{"formula": "Sn₂Mn₂SrBaSb₂", "sg": "Amm2", "xc": "hybrid DFT (HSE06)", "density of states N(E) averaged over approximately EF ± 0.4 eV [states/eV per atom]": 0.300, "DOS spin polarization near EF [%]": -10.46, "maximum local spin moment [Bohr magnetons]": 4.536, "BaMnSnSb–SrMnSnSb mixing energy (Cmcm endmembers as reference) [meV per atom]": 2.668}
{"formula": "Ca₂Pt₅AuAl₄ intermetallic", "sg": "Cmmm", "xc": "r²SCAN-L", "remark": "doubtful", "density of states N(E) averaged over approximately EF ± 0.4 eV [states/eV per atom]": 0.302}
{"formula": "MgCuZn₂Se₄ (magnesium copper zinc selenide)", "sg": "I-42m", "xc": "r²SCAN+D3(BJ)", "density of states N(E) averaged over approximately EF ± 0.4 eV [states/eV per atom]": 0.568}
{"formula": "rutile ruthenia", "measured": "plasma energy = 5.22 eV (Drude term of Drude-Lorentz fit, bulk), plasma energy = 3.16 eV (in the basal plane, reflectivity)", "xc": "DFT-PBEsol", "density of states N(E) averaged over approximately EF ± 0.4 eV [states/eV per atom]": 0.682, "orientationally averaged unscreened plasma frequency [eV]": 3.650, "intraband plasma energy for polarisation parallel to the basal plane [eV]": 3.649, "unscreened plasma frequency along c [eV]": 3.652, "direction-averaged ρλ [10⁻¹⁶ Ω m²]": 11.65, "basal-plane ρλ [10⁻¹⁶ Ω m²]": 11.91}
{"formula": "ScNi4Al", "sg": "Cmmm", "xc": "optB86b-vdW", "density of states N(E) averaged over approximately EF ± 0.4 eV [states/eV per atom]": 0.682}
{"formula": "Mg₄NbO₅ (magnesium niobium oxide)", "sg": "I4/m", "xc": "SG4", "density of states N(E) averaged over approximately EF ± 0.4 eV [states/eV per atom]": 0.413}
{"formula": "Y₃Co₂Pd intermetallic", "sg": "P4/mmm", "xc": "hybrid DFT (HSE06)", "density of states N(E) averaged over approximately EF ± 0.4 eV [states/eV per atom]": 0.421, "DOS spin polarization near EF [%]": 22.35, "maximum local spin moment [Bohr magnetons]": 1.609}
{"formula": "Ni5AuSn6", "sg": "R-3", "case": "at 4 GPa", "xc": "r²SCAN+rVV10+SOC", "density of states N(E) averaged over approximately EF ± 0.4 eV [states/eV per atom]": 0.430}
{"formula": "SrPtNi intermetallic", "sg": "Imma", "xc": "DFT (r2SCAN)", "density of states N(E) averaged over approximately EF ± 0.4 eV [states/eV per atom]": 0.660}
{"formula": "L10 MnPt", "case": "+2.25% biaxial strain in the (110) plane", "measured": "unstrained MnPt (P4/mmm): ordered moment = 4.3 μB (powder, for Mn, 295 K, neutron diffraction)", "xc": "hybrid DFT (HSE06)", "density of states N(E) averaged over approximately EF ± 0.4 eV [states/eV per atom]": 0.259, "highest zone-center phonon frequency of the computed cell [1/cm]": 226.4, "maximum local spin moment [Bohr magnetons]": 4.432, "total energy per atom referenced to zero strain [meV per atom]": 10.74, "direction-averaged in-plane stress σip (positive for tension) [GPa]": 4.849}
{"formula": "InGe2", "sg": "C2/m", "xc": "DFT (r2SCAN)", "density of states N(E) averaged over approximately EF ± 0.4 eV [states/eV per atom]": 0.448}
{"formula": "Y₆Zn₃AlGa₂ intermetallic", "sg": "Immm", "case": "+2.4% uniaxial strain along [001]", "xc": "r²SCAN+D3(BJ)-ATM", "density of states N(E) averaged over approximately EF ± 0.4 eV [states/eV per atom]": 0.564, "total energy per atom referenced to zero strain [meV per atom]": 4.532, "uniaxial normal stress (compression negative) [GPa]": 2.707}
{"formula": "Bi2Sn3P6", "sg": "R3m", "case": "on the lattice of Bi2Sn3As6", "xc": "DFT-PBEsol", "density of states N(E) averaged over approximately EF ± 0.4 eV [states/eV per atom]": 0.252}
{"formula": "Al₃Ga₄N₄As₃", "sg": "R3m", "xc": "DFT (r2SCAN)", "density of states N(E) averaged over approximately EF ± 0.4 eV [states/eV per atom]": 0.074}
{"formula": "Ru₄Ti₄C₃N", "sg": "I4mm", "xc": "HISS", "density of states N(E) averaged over approximately EF ± 0.4 eV [states/eV per atom]": 0.396}
{"formula": "Mo₃TiS₂Se₆", "sg": "P3m1", "case": "-4.5% biaxial strain in the (0001) plane, other dimensions held", "xc": "DFT (LDA)", "density of states N(E) averaged over approximately EF ± 0.4 eV [states/eV per atom]": 0.217}